PET-OMat-S (machine-learned potential) gives ordered Cs1.5Li0.5Mo0.5W0.5O4 (space group P3m1) a bulk elastic modulus of 17 GPa.

GGA-PBEsol gives magnesium cadmium mercury telluride (MgCd3Hg2Te6) (space group P3m1) (+2.4% uniaxial strain along [1-100]) a volume of 34.4 Å³/atom.

r²SCAN+SOC gives the Hf-Pd compound HfPd (space group Cmcm) a formation energy from the elements of -0.69 eV/atom. In the lab, HfPd (Cmcm) shows a formation enthalpy of -134.8 kJ/mol (high-temperature mixing calorimetry at 1400 K).

WC gives the Ti-Cu-Zn-Al compound TiCuZnAl (space group Pmmm) (on the lattice of TiAuZnAl) an average DOS within approximately ±0.2 eV of the Fermi level of 0.773 states/eV per atom and a Fermi velocity averaged over the Fermi surface of 3.415 10⁵ m/s.

MACE-MPA-0 (machine-learned potential) predicts that Al (aluminum) (space group P6/mmm) (remark: without LO-TO splitting) has a highest optical phonon frequency at Γ of 308 cm-1.

r²SCAN predicts that scandium calcium bismuth oxide (ScCa2BiO6) (space group R3) (+3.38% shear strain between [0001] and [11-20]) has a static dielectric constant κ of 16.4.

PET-MAD-S 1.6 (machine-learned potential) predicts that alpha′-Ag3In (+3.6% shear strain between [110] and [001]) (remark: without LO-TO splitting) has a highest optical phonon frequency at Γ of 149 cm-1.

GGA-PBEsol gives ordered Rb0.5Li0.5HCl2 (space group I422) a formation energy from the elements of -1.18 eV/atom.